DFT results

monoclinic Mn2 Na1 Ni1 O6 (#8) by PBE -> maximum on-site magnetic moment 2.40 Bohr magnetons, saturation magnetisation μ_0M_s 0.47 T, energy by which FM order is favored over the best competing order 0.0 meV per magnetic atom
monoclinic Li2 O3 Re1 (#12) by r2SCAN -> maximum on-site magnetic moment 0.80 Bohr magnetons, energy by which FM order is favored over the best competing order -171 meV per magnetic atom
tetragonal potassium perruthenate (KRuO4) (#88) by r2SCAN+rVV10 -> maximum on-site magnetic moment 0.36 Bohr magnetons, saturation magnetisation μ_0M_s 0.00 T; vs measured: ordered moment = 0.57 μB (for Ru, 3.5 K, neutron powder diffraction)
TlCoCl3 (Pnma) by r2SCAN+U+rVV10 -> maximum on-site magnetic moment 2.64 Bohr magnetons, saturation magnetisation μ_0M_s 0.00 T, energy by which FM order is favored over the best competing order -79.6 meV per magnetic atom
tetragonal Co2 Ge2 La1 (#139) by r2SCAN -> maximum on-site magnetic moment 1.15 Bohr magnetons, saturation magnetisation μ_0M_s 0.00 T, absolute value of the spin polarization at EF 0.0 %, energy by which FM order is favored over the best competing order -26 meV per magnetic atom
tetragonal Cl6 Cr1 Cs2 Pb1 (#128) by r2SCAN+U+rVV10 -> maximum on-site magnetic moment 3.45 Bohr magnetons, saturation magnetisation μ_0M_s 0.00 T, energy by which FM order is favored over the best competing order -2 meV per magnetic atom
tetragonal Co1 Mg2 (#140) by PBE -> maximum on-site magnetic moment 1.15 Bohr magnetons, saturation magnetisation μ_0M_s 0.23 T, absolute value of the spin polarization at EF 12 %, energy by which FM order is favored over the best competing order 18 meV per magnetic atom
rhombohedral As2 Eu3 O6 (#166) by r2SCAN -> maximum on-site magnetic moment 6.75 Bohr magnetons, saturation magnetisation μ_0M_s 1.45 T, absolute value of the spin polarization at EF 99 %, energy by which FM order is favored over the best competing order 6 meV per magnetic atom
orthorhombic Ce1 Ge2 Rh1 (#63) by PBE -> maximum on-site magnetic moment 0.54 Bohr magnetons, saturation magnetisation μ_0M_s 0.00 T, absolute value of the spin polarization at EF 0.0 %, energy by which FM order is favored over the best competing order -3 meV per magnetic atom
monoclinic Cr2 F6 Li1 (#7) by r2SCAN+U -> maximum on-site magnetic moment 3.12 Bohr magnetons, saturation magnetisation μ_0M_s 0.80 T, energy by which FM order is favored over the best competing order 3 meV per magnetic atom
Li2Y2Co15 (R-3m) by r2SCAN -> maximum on-site magnetic moment 1.90 Bohr magnetons, saturation magnetisation μ_0M_s 1.18 T, absolute value of the spin polarization at EF 58 %, energy by which FM order is favored over the best competing order 192.1 meV per magnetic atom
rhombohedral Gd2 N2 O3 U1 (#166) by r2SCAN -> maximum on-site magnetic moment 6.83 Bohr magnetons, saturation magnetisation μ_0M_s 0.00 T, energy by which FM order is favored over the best competing order -4 meV per magnetic atom
Cs2VCl5 (P4/mmm) by r2SCAN+U -> maximum on-site magnetic moment 1.76 Bohr magnetons, saturation magnetisation μ_0M_s 0.00 T, energy by which FM order is favored over the best competing order -8 meV per magnetic atom
NaCo2MnO6 (Cm) by r2SCAN+U -> maximum on-site magnetic moment 2.62 Bohr magnetons, saturation magnetisation μ_0M_s 0.00 T, energy by which FM order is favored over the best competing order -6 meV per magnetic atom
hexagonal In1 Sc6 Ti1 (#187) by PBE -> maximum on-site magnetic moment 0.57 Bohr magnetons, saturation magnetisation μ_0M_s 0.12 T, absolute value of the spin polarization at EF 3 %, energy by which FM order is favored over the best competing order 3 meV per magnetic atom
orthorhombic F5 H1 Mn3 (#31) by r2SCAN (remark: the magnetic order is undecided) -> maximum on-site magnetic moment 4.03 Bohr magnetons, saturation magnetisation μ_0M_s 0.00 T, energy by which FM order is favored over the best competing order -44 meV per magnetic atom